YAG (Y3Al5O12) (Ia-3d); r2SCAN+rVV10; formation energy -3.6 eV per atom [lab value: formation enthalpy -7177 kJ/mol (298 K, calorimetry)]
tetragonal Pt5V4Ti (P4/mmm, no. 123); MS1 (remark: doubtful: it includes the strain energy of another functional's geometry); formation energy -0.8 eV per atom
monoclinic Sn3HfS4Se4 (Cm, no. 8); TM (remark: doubtful: it includes the strain energy of another functional's geometry); formation energy -0.7 eV per atom
orthorhombic Mo2WTa2 (Fmm2, no. 42); r²SCAN; formation energy -0.1 eV per atom
Hf4CoAg (P4/mmm); r²SCAN (remark: doubtful); formation energy -0.2 eV per atom
BaAsF (C2/m); r2SCAN+rVV10; formation energy -2.5 eV per atom
monoclinic GaInSrBaO5 (Cm, no. 8); WC (remark: doubtful: it includes the strain energy of another functional's geometry); formation energy -2.2 eV per atom
orthorhombic FeZr3N (Cmcm, no. 63); HSE (remark: doubtful: it includes the strain energy of another functional's geometry); formation energy -0.6 eV per atom
rhombohedral Pt2CoRh (R-3m, no. 166); PET-OMat-S (machine-learned potential); formation energy 0.0 eV per atom
monoclinic TiHf3N4Se2 (Cm, no. 8); HSE (remark: doubtful: it includes the strain energy of another functional's geometry); formation energy -1.7 eV per atom
monoclinic Ni2Pt6Nb (C2/m, no. 12); MACE-MPA-0 (machine-learned potential); formation energy -0.3 eV per atom
tetragonal SnGeS4 (I-4, no. 82); r²SCAN; formation energy -0.4 eV per atom
monoclinic Zn2Cd3Se3Te2 (Cm, no. 8); HSE; formation energy -0.7 eV per atom
monoclinic CdLi2Ag2Au4 (C2/m, no. 12); DFT-LDA (remark: doubtful: it includes the strain energy of another functional's geometry); formation energy -0.3 eV per atom
tetragonal Au5PdV2 (I4/mmm, no. 139); r²SCAN; formation energy -0.1 eV per atom
orthorhombic PbInClI2 (Cmcm, no. 63), ultrathin sheet, 1 ML; DFT-LDA (remark: doubtful: it includes the strain energy of another functional's geometry); formation energy -0.8 eV per atom
rhombohedral Cu6ZrHf (R-3, no. 148); GGA-PBEsol; formation energy -0.1 eV per atom
hexagonal PbCuY (P6_3mc, no. 186); r2SCAN+rVV10 (remark: doubtful: it includes the strain energy of another functional's geometry); formation energy -0.5 eV per atom
tetragonal SnTe3 (P4/nmm, no. 129); OFR2 (remark: doubtful: it includes the strain energy of another functional's geometry); formation energy -0.1 eV per atom
rhombohedral Pb2CGe (R3m, no. 160); PET-MAD-S 1.6 (machine-learned potential); formation energy 1.0 eV per atom
tetragonal VAg2KO4 (I-42m, no. 121); HSE; formation energy -1.5 eV per atom
orthorhombic BiMg2KRbSb (Imm2, no. 44); PBEsol+D3(BJ) (remark: doubtful: it includes the strain energy of another functional's geometry); formation energy -0.5 eV per atom
monoclinic Co2Fe8Si (C2/m, no. 12); r²SCAN (remark: doubtful: it includes the strain energy of another functional's geometry); formation energy -0.1 eV per atom
tetragonal ZnPd2Ta (P4/mmm, no. 123); HSE (remark: doubtful: it includes the strain energy of another functional's geometry); formation energy -0.5 eV per atom